First-principles data

cubic TaCuIr<sub>2</sub> (Fm-3m) was studied in GGA-PBEsol (remark: without LO-TO splitting), where its maximum zone-center phonon frequency (no LO-TO splitting) equals 197 cm⁻¹.

monoclinic ordered Cs<sub>0.5</sub>Rb<sub>0.5</sub>BiS<sub>2</sub> (C2) was studied in PET-OMat-S (machine-learned potential), where its Hill shear modulus equals 7.23 GPa, its polycrystalline Young's modulus (Hill) equals 18.28 GPa, its Poisson's ratio ν<sub>H</sub> in the Hill approximation equals 0.264, its aggregate compressional wave velocity V<sub>P</sub> equals 2.313 km/s, its transverse wave speed c<sub>T</sub> in a polycrystalline solid equals 1.310 km/s and its Debye characteristic temperature from elastic data equals 129.4 K.

cubic KTO (Pm-3m) (started as Pm-3m) was studied in PET-OMAD-S (machine-learned potential), where its Hill shear modulus equals 119.9 GPa, its polycrystalline Young's modulus (Hill) equals 297.9 GPa, its elastic stiffness c11 equals 428.9 GPa, its elastic stiffness c12 equals 74.64 GPa, its elastic stiffness c44 equals 91.88 GPa and its Poisson's ratio ν<sub>H</sub> in the Hill approximation equals 0.242. Experiment gives it a shear modulus of 124 GPa, a Young's modulus of 316 GPa, a C11 of 434.4 GPa (cubic perovskite, single crystal, Brillouin scattering), a C12 of 102.7 GPa (cubic perovskite, single crystal, Brillouin scattering), a C44 of 99 GPa (cubic perovskite, single crystal, Brillouin scattering) and a Poisson's ratio of 0.27.

monoclinic Ta<sub>2</sub>Cr<sub>2</sub>C<sub>3</sub> (C2/m) (+3% biaxial strain in the (010) plane, other dimensions held) was studied in LDA, where its average DOS within approximately ±0.2 eV of the Fermi level equals 0.516 states/eV per atom.

Within HSE12, cubic Ni<sub>2</sub>As (Fm-3m) is found to have an average DOS within approximately ±0.2 eV of the Fermi level of 0.519 states/eV per atom, a mean Fermi speed of 7.399 10⁵ m/s, an elastic stiffness c11 of 105.7 GPa, an elastic stiffness c12 of 205.4 GPa and an elastic stiffness c44 of 50.47 GPa.

Ag2CdSnBr6 (R3) (on the lattice of Na2CdSnBr6) was studied in r²SCAN, where its static dielectric constant equals 25.

Within BLYP, monoclinic Nb<sub>5</sub>Ti (C2/m) is found to have a V/N of 19 Å³ per atom.

orthorhombic InTl<sub>2</sub>Co<sub>4</sub>Mn (Pmmm) was studied in GGA-PBEsol, where its total magnetic moment per atom equals 0.7 Bohr magnetons per atom.

Within LDA, MgCd3SeSTe2 (Pm) is found to have a heat of formation of -0.6 eV/atom.

B1 cadmium oxide (+1.6% biaxial strain in the (001) plane) was studied in rev-vdW-DF2, where its lowest zone-centre optic mode frequency (negative when imaginary) equals 206.8 cm⁻¹.

Within HSE06, tetragonal ordered Cs<sub>0.5</sub>Rb<sub>0.5</sub>NaS (P4mm) is found to have a calculated minimum direct energy gap of 3.407 eV.

triclinic NiLaO<sub>4</sub> (P-1) (+1% uniaxial strain along [001]) was studied in PET-OMat-S (machine-learned potential), where its V/N equals 13 Å³ per atom.

tetragonal AuKC<sub>2</sub> (P4<sub>2</sub>/mmc) (+2.4% biaxial strain in the (001) plane, other dimensions held) was studied in HISS, where its calculated minimum direct energy gap equals 3.464 eV.

monoclinic ordered WSe<sub>0.25</sub>Te<sub>1.75</sub> (Cm) (-1.6% uniaxial strain along [001]) was studied in DD-RSH-CAM, where its calculated bandgap energy equals 1.1 eV.

orthorhombic Ni<sub>4</sub>Pt<sub>2</sub>CoFe (C222) was studied in r2SCAN+rVV10 (remark: doubtful: it includes the strain energy of another functional's geometry), where its heat of formation equals -0.2 eV/atom.

hexagonal ordered Nb<sub>2</sub>CSi<sub>0.5</sub>Sn<sub>0.5</sub> (P-6m2) was studied in GGA-PBEsol, where its V/N equals 15 Å³ per atom.

Within HSE06, Be2GeTiP4 (I-4) is found to have a heat of formation of -0.4 eV/atom.

monoclinic indium(III) telluride (P2<sub>1</sub>/m) (on the lattice of Sc2Te3) was studied in HSE06, where its calculated bandgap energy equals 0.4 eV. In experiments on unstrained In2Te3 (F-43m), the band gap is 1.0 eV (298 K).

Within HSE06, tetragonal ordered In<sub>2</sub>P<sub>0.5</sub>Sb<sub>0.5</sub>Bi (P-4m2) is found to have a heat of formation of -0.1 eV/atom.

cubic NbScSr<sub>2</sub>O<sub>6</sub> (Fm-3m) was studied in MACE-MPA-0+D3(BJ) (machine-learned potential), where its compression modulus equals 152 GPa.

Within GGA-PBEsol, tetragonal Au<sub>2</sub>La<sub>4</sub>O (I4/mmm) is found to have a heat of formation of -1.2 eV/atom.

Within HSE06, monoclinic Ag<sub>2</sub>Ba<sub>2</sub>S<sub>2</sub>Se (C2/m) (-1.5% biaxial strain in the (001) plane) is found to have an a of 14.85 Å, a cell length b of 4.388 Å, a length of lattice vector c of 6.360 Å, a density of 5.285 g/cm³, an average distance from each atom to its closest neighbor of 2.716 Å and a shortest center-to-vertex distance in the Ba coordination polyhedron of 3.126 Å.

cubic Bi<sub>3</sub>In<sub>4</sub>N (P-43m) was studied in vdW-DF-cx (remark: doubtful: the cell and its end members may not have kept one structure), where its energy of mixing ΔE<sub>mix</sub> (reference states: InN and InBi, both in space group F-43m) equals 184.2 meV/atom.

Y2Ni2Ga (Immm) was studied in MVS, where its average DOS within approximately ±0.2 eV of the Fermi level equals 0.586 states/eV per atom.

monoclinic GaIn<sub>3</sub>NAs<sub>3</sub> (Cm) was studied in GGA-PBEsol, where its V/N equals 23 Å³ per atom.

TiWSi (I4mm) was studied in GGA-PBEsol, where its ρ<sub>ab</sub> (phonon-limited, 300 K) equals 35.79 uOhm cm, its phonon-limited resistivity along the c axis at 300 K equals 24.67 uOhm cm, its λ equals 0.352 and its electron MFP at 300 K equals 5.182 nm.

trigonal Ti<sub>3</sub>SSe<sub>3</sub>Te<sub>2</sub> (P3m1) was studied in HSE06+D3(BJ), where its V/N equals 21 Å³ per atom.

hexagonal Mo<sub>2</sub>P<sub>3</sub> (P-6m2) (+2.25% biaxial strain in the (0001) plane, other dimensions held) was studied in HSE06 (remark: without LO-TO splitting), where its maximum zone-center phonon frequency (no LO-TO splitting) equals 558 cm⁻¹.

Within GGA-PBEsol, TaRuNiCu (Pmmm) (on the lattice of TaRuPtCu) is found to have an average DOS within approximately ±0.2 eV of the Fermi level of 0.250 states/eV per atom, a largest local spin magnetic moment μ<sub>spin</sub> of 0.000 Bohr magnetons, an unscreened plasma energy averaged over polarisation directions of 2.655 eV and a mean ρ<sub>0</sub> × λ over crystal directions of 36.30 10⁻¹⁶ Ω m².

Mg2Zr2Zn (I4/mmm) was studied in rMS-RPBEl, where its average DOS within approximately ±0.2 eV of the Fermi level equals 0.709 states/eV per atom.

Within PET-MAD-S 1.6 (machine-learned potential), 4H-germanium (+1.2% biaxial strain in the (11-20) plane) is found to have a strain energy E<sub>s</sub> of 2.553 meV/atom and a mean biaxial stress (tension positive) of 1.478 GPa.

Within DSH, GaAlB2N4 (Pm) (-3% biaxial strain in the (010) plane) is found to have a calculated bandgap energy of 6.1 eV.